DFT results

ordered ZnSe0.5Te0.5 (No. 160), under biaxial strain of +0.5% in the (0001) plane | PET-OMat-S (machine-learned potential) (remark: without LO-TO splitting) | highest optical phonon frequency at Γ: 196 1/cm
InBAsSb (No. 160) | PET-OMat-S (machine-learned potential) (remark: without LO-TO splitting) | highest optical phonon frequency at Γ: 656 1/cm
Ge5Si (No. 44), under biaxial strain of -0.5% in the (001) plane | SevenNet-0 (machine-learned potential) (remark: without LO-TO splitting) | highest optical phonon frequency at Γ: 307 1/cm
ZnSe, under biaxial strain of -3% in the (001) plane | DFT-PBEsol (remark: without LO-TO splitting) | highest optical phonon frequency at Γ: 223 1/cm [measured: unstrained ZnSe (zinc blende, F-43m): highest zone-centre phonon 205 cm⁻¹ (powder, 300 K, Raman scattering)]
ordered PbSe0.5Te0.5 (No. 166) | DFT-PBEsol (remark: without LO-TO splitting) | highest optical phonon frequency at Γ: 123 1/cm
LaSi2 (No. 191) | DFT-PBEsol (remark: without LO-TO splitting) | highest optical phonon frequency at Γ: 400 1/cm
HfSi2GeO8 (No. 10) | MACE-MPA-0+D3(BJ) (machine-learned potential) (remark: without LO-TO splitting) | highest optical phonon frequency at Γ: 881 1/cm
hcp Au (No. 194), sheared by +5.4% between the [1-100] and [0001] axes | DFT (r2SCAN) (remark: without LO-TO splitting) | highest optical phonon frequency at Γ: 137 1/cm
CrBr3 (No. 148) | r2SCAN+rVV10 (remark: without LO-TO splitting) | highest optical phonon frequency at Γ: 305 1/cm [measured: highest zone-centre phonon 278 cm⁻¹ (rhombohedral BiI3 type, single crystal, Raman spectroscopy)]
CoAgZn2 (P4/mmm), -0.5% biaxial strain in the (001) plane | PW91 (remark: without LO-TO splitting) | highest optical phonon frequency at Γ: 223 1/cm
ordered ZnS0.5Se0.5 (No. 115), -1% [100] uniaxial strain | Stillinger-Weber (force field) (remark: without LO-TO splitting) | highest optical phonon frequency at Γ: 443 1/cm
TiO2-II (No. 60) | PET-MAD-S 1.6 (machine-learned potential) (remark: without LO-TO splitting) | highest optical phonon frequency at Γ: 798 1/cm [measured: TiO2 (rutile, P42/mnm): highest zone-centre phonon 826 cm⁻¹ (B2g, highest Raman-active mode)]
InAl2P2As (No. 156) | r2SCAN+D3(BJ)-ATM (remark: without LO-TO splitting) | highest optical phonon frequency at Γ: 441 1/cm
ordered Mg0.25Zn0.75O (No. 156), under biaxial strain of +2.4% in the (11-20) plane, other dimensions fixed | rigid-ion Morse (force field) (remark: without LO-TO splitting) | highest optical phonon frequency at Γ: 641 1/cm
IrNiGeSi (No. 6) | MACE-MPA-0 (machine-learned potential) (remark: without LO-TO splitting) | highest optical phonon frequency at Γ: 387 1/cm
MgCdZn6S8 (P-42m) | SevenNet-0 (machine-learned potential) (remark: without LO-TO splitting) | highest optical phonon frequency at Γ: 335 1/cm